First-principles data

Pt substituting for Al in L12 TiAl3 (Pm-3m) (1 in 24) was studied in r²SCAN, where its substitution energy E_sub equals -2.48 eV.
The C_P defect in CoTa4P (P4/mcc, tetragonal) (sublattice concentration 1/4) was studied in PBEsol+DMFT, where its highest long-lived on-site d-electron moment in the paramagnetic (PM) phase equals 0.102 μB and its largest instantaneous d-shell magnetic moment equals 1.452 μB.
The Hf_Zr defect in Sn2Ti3Zr3Si (P-62m, hexagonal) (sublattice concentration 1/9) was studied in r²SCAN, where its a equals 7.277 Å, its c equals 3.880 Å, its average bond length at the dopant site (11 nearest neighbors) equals 3.088 Å and its volumetric strain based on volume per atom equals -0.283 %.
Cu2Y2Mg (P4/mbm, tetragonal) was studied in HISS+SOC, where its computed E_gap equals 0.00 eV.
The (001) surface of MoIr2 (I41/amd) (11.5 Å film) was studied in SCAN+rVV10, where its computed E_gap equals 0.00 eV.
Within r²SCAN, RhPdLa2 (Pm, monoclinic) is found to have an electronic density of states near the Fermi level (within about 0.4 eV) of 0.577 states/eV per atom, an isotropic shear modulus μ (Hill approximation) of 17.89 GPa, a VRH Young's modulus of 49.76 GPa, an excess enthalpy over a mechanical mixture of Cmcm LaRh and Cmcm LaPd of -14.14 meV/atom, a Voigt-Reuss-Hill Poisson ratio ν_VRH of 0.391 and a polycrystalline longitudinal sound velocity of 3.479 km/s.
Within MS0, a (11-20)-oriented HgNa2K2As2 surface (R-3m, rhombohedral) (slab thickness = 8.0 Å) is found to have an IP of 3.15 eV.
WNb2TaS8 (R3m, rhombohedral) was studied in HSE06+D3(BJ), where its electronic density of states near the Fermi level (within about 0.4 eV) equals 0.442 states/eV per atom.
The Li_Mg defect (next to 5 S and 1 Se) in Pb4Mg4S7Se (C2/m, monoclinic) (sublattice concentration 1/8) was studied in HSE, where its computed largest E_g near the Fermi energy equals 1.040 eV and its computed energy of the lowest unoccupied state relative to the highest occupied state equals 0.000 eV.
Within r²SCAN, the O_F defect in LuF3 (Pm-3m, cubic) (sublattice concentration 1/24) is found to have a net spin magnetisation per cell of 1 μB and a largest local spin magnetic moment μ_spin of 0.842 μB.
Within GGA-PBEsol, Ag substituting for Pt in Sr3Pt (P312) (1 in 6) is found to have an electronic density of states near the Fermi level (within about 0.4 eV) of 0.653 states/eV per atom.
Within TPSS, Ru3V2Nb3 (Amm2, orthorhombic) is found to have an electronic density of states near the Fermi level (within about 0.4 eV) of 0.948 states/eV per atom.
ZnRh2Ca2 (C2/c, monoclinic) was studied in GGA-PBEsol, where its Debye temperature Θ_D from the average sound velocity equals 266.4 K.
The V_Te^{0} defect (site 2 of 2) in La6Sb2AsTe3 (P-1, triclinic) (simulation box of 36 atoms) was studied in r²SCAN, where its electronic density of states near the Fermi level (within about 0.4 eV) equals 0.496 states/eV per atom.
Rh12Ce4Si (Im-3m, cubic) was studied in r2SCAN+rVV10, where its electronic density of states near the Fermi level (within about 0.4 eV) equals 0.897 states/eV per atom.
In substituting for Zn in Au2ZnAt4 (P-42m) (1 in 4) was studied in r²SCAN, where its a equals 6.608 Å, its c equals 6.220 Å, its average bond length at the dopant site (4 nearest neighbors) equals 3.094 Å and its volumetric strain based on volume per atom equals 1.828 %.
The (010) surface of TiRh (Cmcm) (9.3 Å film) was studied in HSE, where its work function equals 4.18 eV.
Within r2SCAN+SOC, a (010)-oriented In3AgAu2YCa2 surface (Amm2, orthorhombic) (slab thickness = 6.8 Å) is found to have an electronic density of states near the Fermi level (within about 0.2 eV) of 0.710 states/eV per atom.
a (100)-oriented In3P2As surface (Pmn21, orthorhombic) (slab thickness = 8.4 Å) was studied in r2SCAN+D4+SOC, where its E_vac − E_CBM equals 3.88 eV.
The Se_Te defect in Ti3Te (P1, triclinic) (sublattice concentration 1/8) was studied in r²SCAN, where its a equals 5.303 Å, its unit-cell parameter b equals 7.855 Å, its c equals 7.857 Å, its average bond length at the dopant site (9 nearest neighbors) equals 2.664 Å and its volumetric strain based on volume per atom equals -1.477 %.
AlGa2Zr6 (P-62m, hexagonal) was studied in HSE, where its electronic density of states near the Fermi level (within about 0.2 eV) equals 0.796 states/eV per atom.
The Co_Mn defect in L12 Mn3Ge (Pm-3m, cubic) (sublattice concentration 1/24) was studied in r²SCAN, where its a equals 3.768 Å, its average bond length at the dopant site (12 nearest neighbors) equals 2.651 Å and its volumetric strain based on volume per atom equals -0.895 %.
Within mBEEF, FeAlF6 (R-3) is found to have a computed largest E_g near the Fermi energy of 3.067 eV and a computed energy of the lowest unoccupied state relative to the highest occupied state of 3.067 eV.
The Zn_Ga defect (site 2 of 3) in Ga6InP7 (P1, triclinic) (sublattice concentration 1/12) was studied in r²SCAN (remark: doubtful), where its substitution energy E_sub equals 1.00 eV.
Within HSE, the V_Pa^{0} defect in Pa3P4 (I-43d, cubic) (Pa-rich limit, 28-atom supercell) (remark: doubtful: it includes the strain energy of another functional's geometry) is found to have a defect formation energy of 4.00 eV.
TeO3 (C2/m, monoclinic) was studied in r2SCAN+D3(BJ), where its V/N equals 13.6 A^3/atom. Experiment gives TeO3 (R-3c) a volume of 11.27 Å³/atom (diffraction).
Within PBEsol+DMFT, the Ga_V^{0} defect in Ga4V2Sc (I4/mmm, tetragonal) (simulation box of 28 atoms) is found to have a highest long-lived on-site d-electron moment in the paramagnetic (PM) phase of 0.470 μB and a largest instantaneous d-shell magnetic moment of 1.948 μB.
NiPdHf2Si2 (R3m, rhombohedral) was studied in HISS, where its V/N equals 17.0 A^3/atom.
Within SCAN+rVV10, the N_C defect (site 4 of 4) in TiTa2C3 (P-3m1, trigonal) (sublattice concentration 1/24) is found to have an electronic density of states near the Fermi level (within about 0.4 eV) of 0.274 states/eV per atom.
The Br_Se defect in Y6P3TeSe2 (P-1, triclinic) (sublattice concentration 1/6) was studied in HSE (remark: doubtful: it includes the strain energy of another functional's geometry), where its substitution energy E_sub equals 1.37 eV.
Within r²SCAN, a (110) surface slab of CoMo4Ta5 (thickness ≈ 9 Å, Pt substituted for the outermost Co) is found to have a computed E_gap of 0.00 eV.
The Os_Fe defect (site 3 of 6) in Al4GaFe15 (P4/mmm, tetragonal) (6.67% Os doping) was studied in r²SCAN, where its electronic density of states near the Fermi level (within about 0.4 eV) equals 0.473 states/eV per atom, its spin polarisation of the electronic states near the Fermi level equals -34.03 %, its net spin magnetisation per cell equals 35.37 μB and its largest local spin magnetic moment μ_spin equals 2.765 μB.